With HSE06, we obtain for the Nb(Bi) defect (site 1 of 2) in triclinic BiTaO4 (1/4 substitution) a calculated largest gap near E_F of 2.326 eV, a calculated HOMO-LUMO energy gap ΔE_HL of 1.517 eV and a total spin magnetic moment of the cell of 2 μB. When undoped BiTaO4 (P-1) is measured, the band gap is 3.06 eV (powder, UV-vis diffuse reflectance).